Calculated properties

- ordered Cd0.25Zn0.75S (P-43m, #215): HSE calculated band gap 2.94 eV; vs lab value: Cd0.25Zn0.75S (alloy, P63mc): band gap = 3.2 eV (film, optical absorption)
- BaCdAsH (P4/nmm, #129): DD-r2SCANH with spin-orbit coupling calculated band gap 1.59 eV